ZnV2O6 (zinc metavanadate) (C2) | PBE | electron effective mass m* 3.34 m_e
polar orthorhombic zirconia | HSE06@PBE | theoretical energy band gap 5.90 eV; vs experiment: ZrO2 (phase not stated): band gap = 5.8 eV (indirect)
PtNiGe2 (Pmn21), ε_biax = +1% in the (001) plane, all other strains zero | r2SCAN+rVV10 | N(E) within ~0.2 eV of EF 0.319 states/eV per atom
bcc iron (Im-3m), uniaxially strained by +1.2% along [001] | EAM (force field) | average volume per atom 11.7 Å^3/atom; vs experiment: unstrained Fe (Im-3m): volume = 11.78 Å³/atom (298 K, diffraction)
Cd3HgO4 (C2/m) | HSE06 | theoretical energy band gap 1.14 eV
anatase-type tin dioxide (I41/amd) | MACE-MPA-0+D3(BJ) (machine-learned potential) | average volume per atom 13.8 Å^3/atom; vs experiment: SnO2 (P42/mnm): volume = 11.91 Å³/atom (diffraction)
Ti2Mo3Co3 (Amm2) | PET-OMat-S (machine-learned potential) | average volume per atom 13.9 Å^3/atom
MoRhCo2 (P3m1) | vdW-DF-cx (remark: doubtful: it includes the strain energy of another functional's geometry) | ΔHf 0.09 eV/atom
CrBO3 (chromium borate) (R-3c), spin-unpolarized | PBEsol | total energy with respect to the ferromagnetically initialized calculation 1376 meV per Cr atom
Pb2TiSnO6 (P4/mmm) | PET-MAD-S 1.6 (machine-learned potential) | average volume per atom 12.9 Å^3/atom
SnGeSSe, nanosheet, uniaxial strain of -1% parallel to the shortest primitive vector | GLLB-SC | electron effective mass m* 0.19 m_e
ZrTiVN (P-6m2), -1% (0001) biaxial strain | PBEsol | strain perpendicular to the (0001) plane 0.644 %